Y3Co2 (Pnnm)
functional: PBE
density: 5.71 g/cm³
energy above competing phases: 14 meV/atom
cohesive energy: 4.69 eV/atom
states at Fermi level: 1.13 per eV per atom
experiment: density = 5.58 g/cm³ (single crystal, X-ray density, X-ray diffraction)

CoNa2F4 (Fd-3m, cubic)
functional: r²SCAN+U
net moment: 0.00 μB/atom

Zr4GdC5 (P4/nmm, tetragonal)
functional: r2SCAN
remark: the magnetic order is undecided
largest atomic moment: 6.89 μB
magnetisation: 0.60 T
size of the spin polarisation at Fermi level: 7 %
lead of parallel spins over the best other order: 1 meV per magnetic atom

CrTl3Cl5 (C2/c, monoclinic)
functional: r²SCAN+U+rVV10
largest atomic moment: 3.43 μB
magnetisation: 0.00 T
lead of parallel spins over the best other order: -5 meV per magnetic atom

ThBiGdO2 (Cmcm, orthorhombic), pH: 7
functional: a Pourbaix diagram (r²SCAN, with tabulated energies of ions and oxides)
driving force to decompose in water at pH 7 and 1.23 V: 2.05 eV per atom
share of its atoms other than O and H that dissolve or leave as gas at pH 7 and 1.23 V: 33 %
volume of the solids with oxygen that it turns into at pH 7 and 1.23 V, over its own: 0.8

HfBe2C2 (P-3m1)
functional: r2SCAN
net moment: 0.00 μB/atom

AlO(OH)·H2O (Pc)
functional: r²SCAN+rVV10
net moment: 0.00 μB/atom

C15 Ir2Yb
functional: r2SCAN
energy of formation: -0.73 eV/atom